First-principles data

compound & symmetry & system & theory & remark & result & experimental value \\
\hline
Cd4MgHg3S4Se4 & P3m1 & - & PET-OMat-S (machine-learned potential) & - & VRH shear modulus G 15.86 GPa; isotropic Young's modulus in the Voigt–Reuss–Hill (VRH) scheme 42.83 GPa; elastic stiffness coefficient c11 69.25 GPa; elastic stiffness coefficient c12 39.53 GPa; elastic stiffness coefficient c13 32.47 GPa; elastic stiffness coefficient c33 80.32 GPa & - \\
CuAu-ordered InGaSb₂ & - & zinc at the gallium position (Zn(Ga)), 1 of 8 replaced & SevenNet-0 (machine-learned potential) & - & substitution energy 0.00 eV & - \\
CaCu5-type LaNi₅ & - & - & SCAN & - & magnetic moment 0.29 μ_B/atom & - \\
BiSb3O4Br4 & - & Sn substituting for Sb (site 2 of 2) in a sheet, 1 in 6 & GGA-PBEsol & doubtful & ionization potential 5.88 eV & - \\
Al₄PAs₂Sb & Pmm2, No. 25 & neutral phosphorus on the aluminum site (P(Al)) (next to 2 As, 1 P and 1 Sb), periodic cell with 32 atoms & r2SCAN meta-GGA & - & mean radial displacement of the defect's first coordination shell (positive outward) 0.059 Å; maximum host-atom displacement 0.135 Å & - \\
monoclinic HfO₂ & P2₁/c, No. 14 & - & PET-MAD-S 1.6 (machine-learned potential) & - & V/N 11.6 Å³ per atom & volume 11.53 Å³/atom (diffraction) \\
tetragonal ZrO₂ & - & yttrium at the zirconium position (Y(Zr)), 1 of 8 replaced & DFT-LDA & - & substitution energy 2.27 eV & - \\
layered LiCoO2 & R-3m & (11-20) surface, 7.1 Å film & GGA-PBEsol & - & work function Φ 4.40 eV & LiCoO2 (R-3m): work function 4.36 eV (p-type) \\
TiAl₂ & - & (010) surface slab, thickness ≈ 12 Å, Co substituted for the outermost Al & GGA-PBE & - & average nearest-neighbour interatomic distance 2.638 Å; vertical distance between the top and bottom atoms 10.03 Å; nearest-neighbour separation between a substitutional atom and the host film 2.500 Å & - \\
BaWO₄(110) & I4₁/amd, No. 141 & slab thickness = 8.5 Å & r2SCAN meta-GGA & - & average nearest-neighbour interatomic distance 1.935 Å; film thickness t from the outermost nuclear positions 7.665 Å; smallest interatomic separation 1.777 Å & - \\
Li₂PdIn & F-43m, No. 216 & - & GGA-PBE & - & density of electronic states g(E) within roughly 0.4 eV on either side of the Fermi level 0.386 states/eV per atom & - \\
Si4CGe3 & Amm2 & neutral C-on-Si antisite (next to 4 Ge), 32-atom cell, from the pure elements & DFT-LDA & doubtful: it includes the strain energy of another functional's geometry & formation energy 1.60 eV & - \\